DFT results

With r2SCAN meta-GGA, we obtain for CdHgSTe [R3m] (+3% biaxial strain in the (0001) plane) a lowest optical phonon at the zone centre (negative if imaginary) of 17.86 cm⁻¹.

With PW91, we obtain for the barium zirconium titanium oxide Ba₂ZrTiO₆ [P4/mmm] (at 6 gigapascals) (remark: doubtful) a mean electron mass of 0.69 m_e.

With GGA-PBEsol, we obtain for the cesium manganese fluoride CsMnF₃ [Pm-3m] (with the lattice vectors of CsTiF₃) a largest spin moment on one atom of 4.193 μB. Experimentally, unstrained CsMnF3 (Pm-3m) has an ordered moment of 4.77 μB (for Mn, 10 K, neutron powder diffraction).

With r2SCAN meta-GGA, we obtain for MgSiO₃ ilmenite a lattice constant a of 4.730 Å, a lattice constant c of 13.54 Å, a density of 3.813 g/cm³, a mean distance to the nearest neighbour of 1.810 Å, a shortest distance from Mg to its first shell of neighbours of 1.991 Å and a longest distance from Mg to its first shell of neighbours of 2.162 Å. As measured, it has a = 4.728, c = 13.559 Å (ilmenite type) and a density of 3.807 g/cm³ (ilmenite, 298 K).